Sm2Cu2Cd (P4/mbm) by r2SCAN meta-GGA (remark: 4f moments left out) => net magnetic moment μ 0.00 μB per atom
Sc3AlO6 (Pna2_1, orthorhombic) by HSE06 hybrid DFT => atomic volume 11.6 Å^3/atom
Li2PtS2 (Immm, orthorhombic), compare: mixture by RPBE against the same mixture => RPBE formation energy with respect to the mixture of competing phases 80 meV/atom
Ni3Bi (P6_3/mmc, hexagonal) by r2SCAN meta-GGA => density 11.54 g/cm3, ΔE vs. competing phases 214 meV/atom, cohesive energy 3.85 eV atom⁻¹, electronic DOS g(E_F) 0.87 per eV per atom
CsK4Br5 (I4/mmm) by r2SCAN meta-GGA => E_form -1.97 eV atom⁻¹
Lu2Ge2O7 (C2/m) by GGA-PBEsol => E_form -2.63 eV atom⁻¹
TlMgPS4 (I222, orthorhombic) by r2SCAN+rVV10 => atomic volume 25.6 Å^3/atom
Pt4AlSi (P31m, trigonal) by r2SCAN meta-GGA => atomic volume 14.8 Å^3/atom
Au2Ga2Bi (P63/mmc) by r2SCAN meta-GGA => E_form -0.13 eV atom⁻¹
LiHF2 (R-3m, rhombohedral) by GGA-PBE => E_form -2.32 eV atom⁻¹; vs experiment: formation enthalpy -945.3 kJ/mol (298 K)
ilmenite-type LiAsO3 by r2SCAN meta-GGA => density 4.54 g/cm3, ΔE vs. competing phases -39 meV/atom, cohesive energy 4.31 eV atom⁻¹; vs experiment: LiAsO3 (C2/c): density 3.66 g/cm³ (single crystal, pycnometry)
RbTlSn2Se6 (P1, triclinic) by r2SCAN+rVV10 => net magnetic moment μ 0.00 μB per atom
RbNi4O8 (P21/m) by r2SCAN+rVV10 => calculated minimum direct energy gap 0.33 eV
K2LiVO4 (I-4, tetragonal) by r2SCAN meta-GGA => atomic volume 15.0 Å^3/atom; vs experiment: K2LiVO4 (C2/m): volume 15.24 Å³/atom (diffraction)
Rb4WO5 (I4, tetragonal) by r2SCANh => atomic volume 20.0 Å^3/atom
MgI2 (Fd-3m, cubic) by HSE06 with spin-orbit coupling => calculated band gap 3.83 eV
K2NiF4-type Ba2ZrS4 by diffusion Monte Carlo on cohesion (with LDA's fixed nodes, against r2SCAN+rVV10) => diffusion Monte Carlo correction to the cohesive energy -0.24 eV atom⁻¹
K2PtAs2 (Cmcm, orthorhombic) by r2SCAN meta-GGA => density 4.99 g/cm3, cohesive energy 3.25 eV atom⁻¹
Gd2Cr2C3 (C2/m) by r2SCAN meta-GGA => density 7.82 g/cm3, ΔE vs. competing phases 9 meV/atom, cohesive energy 5.69 eV atom⁻¹, electronic DOS g(E_F) 0.51 per eV per atom
La2MgPd2 (P4/mbm, tetragonal) by GGA-PBE => E_form -0.72 eV atom⁻¹
KOs2O6 (P4/mmm, tetragonal) by r2SCAN meta-GGA => E_form -1.24 eV atom⁻¹
ThCr2Si2-type TlCo2Se2 by r2SCAN meta-GGA => calculated band gap 0.00 eV
B2O3 (Cmcm, orthorhombic) by r2SCAN+rVV10 => calculated minimum direct energy gap 6.55 eV
Cs2MgMn2Te4 (P42/nnm) by r2SCAN meta-GGA => net magnetic moment μ 0.00 μB per atom